DFT results

r2SCAN gives Li2CaGeO4 (I-42m) a static ε_r of 10.

the Bethe-Salpeter equation for an X-ray absorption spectrum (on r2SCAN's bands) predicts that CsCrO3F (Cc) (remark: at one of O's 3 sites) has a Bethe–Salpeter O 1s photoabsorption cross section at the lowest-energy peak of 2.97 Mb.

r2SCAN predicts that CuAl3As2Se2 (P-4m2) has a highest principal lattice thermal conductivity (LTC) at room temperature from an r2SCAN phonon BTE calculation of 12.48 W/m-K.

r2SCAN with independent particles and HSE06's gap gives SrYScTe4 (P2/m) a polarization-dependent absorption edge shift of 0.41 eV, an ε_∞ (IPA) of 7.60, a maximum theoretical power conversion efficiency (PCE) of a solar absorber layer 500 nm thick of 13.0 % and an optical absorption coefficient α at 589 nm of 4.19 per μm.

HSE06 predicts that CsLa2CuSe4 (Cmcm) has an atomic volume of 31 Å³ per atom. In the lab, CsLa2CuSe4 (Cmcm) shows a volume of 29.83 Å³/atom (diffraction).

r2SCAN+rVV10 gives SbTe (P-3m1) a bulk modulus K of 33 GPa.

r2SCAN, for the best-conducting or the mean polarisation gives MgCu2 (P6_3/mmc) a lowest plasmon excitation energy (polarization-averaged or polarized along the best-conducting direction) of 11.01 eV.

the Boltzmann equation for a metal (r2SCAN, scaled by Ziman's formula, with PBEsol's spin-orbit correction) gives beta-Sn a phonon contribution to the resistivity at 77 K from Ziman's formula with the r2SCAN functional and any spin-orbit coupling (SOC) correction of 2.41 μΩ·cm.

HSE06 with independent particles, at long wavelengths predicts that corundum-type Ga2O3 (wavelength: 589) has a HSE06 independent-particle refractive index in the long-wavelength limit of 1.89 and a long-wavelength birefringence in the independent-particle approximation with HSE06 bands of 0.025. In experiments on Ga2O3 (R-3c), the refractive index is 2.01 (film, 269 nm, at 633 nm, spectroscopic ellipsometry).

r2SCAN+U gives Y3VO6 (Ia-3) a volumetric mass density of 5.00 g cm⁻³ and a decomposition energy (negative if stable) of 96 meV/atom.

r2SCAN+rVV10 gives the (111) surface of TlFeBr3 (Pnma) (remark: may be polar) an E_surf of 0.3 J/m2.

r2SCAN predicts that MgAl6O10 (Cm) has an ion-clamped dielectric constant (r²SCAN) of 2.95.